Simulation summary

G₀W₀@r2SCAN run on AsNaS2 in P21/c, #14, structure from r2SCAN relaxation finished: calculated E_gap = 2.57 eV [expt.: band gap 2.23 eV]
G₀W₀@r2SCAN run on Pb2NbO2(SeO3)2Cl in P21, on the r2SCAN structure finished: calculated E_gap = 4.40 eV [expt.: Pb2NbO2(SeO3)2Cl (monoclinic): band gap 3.67 eV]
r2SCAN0 run on PbBiO2Cl in Cmcm, on the r2SCAN structure finished: calculated E_gap = 4.08 eV [expt.: optical gap 2.45 eV (at an unstated temperature, by diffuse reflectance, on a powder)]
rVV10 run on downeyite (O2Se) finished: calculated E_gap = 3.09 eV
PBE+D3 run on sodalite-type Al6Ca4O16W in I-43m, #217 (remark: D3 may have made this false) finished: calculated E_gap = 4.10 eV
r2SCAN0 run on roquesite (CuInS2), structure from r2SCAN relaxation finished: calculated E_gap = 2.06 eV [expt.: band gap 1.5 eV (tetragonal, direct)]
r2SCANh run on Mo2S3 in P21/m, #11 finished: calculated E_gap = 0.00 eV
CAM-B3LYP run on In2Li2Se6Si in Cc, #9, structure relaxed with r2SCAN+rVV10 finished: calculated E_gap = 5.05 eV [expt.: optical gap 2.54 eV (at an unstated temperature)]
G₀W₀@r2SCAN, plus r2SCAN's shift by spin-orbit coupling run on H3O6RbSe2 in P212121, #19, structure from r2SCAN relaxation finished: calculated E_gap = 7.11 eV [expt.: optical gap 4.84 eV (single crystal, 293 K, optical absorption edge)]
RPBE run on H3KO6Se2 in Pbcn, #60 finished: calculated E_gap = 4.85 eV [expt.: optical gap 4.9 eV (single crystal, 298 K, approximate value, optical absorption edge)]
r2SCANh run on 1T-S2Ti in P-3m1, #164 finished: calculated E_gap = 0.73 eV [expt.: band gap 0.2 eV (approximate, degenerate semiconductor)]
r2SCAN0 run on alpha-P4S3 in Pnma, #62 finished: calculated E_gap = 4.50 eV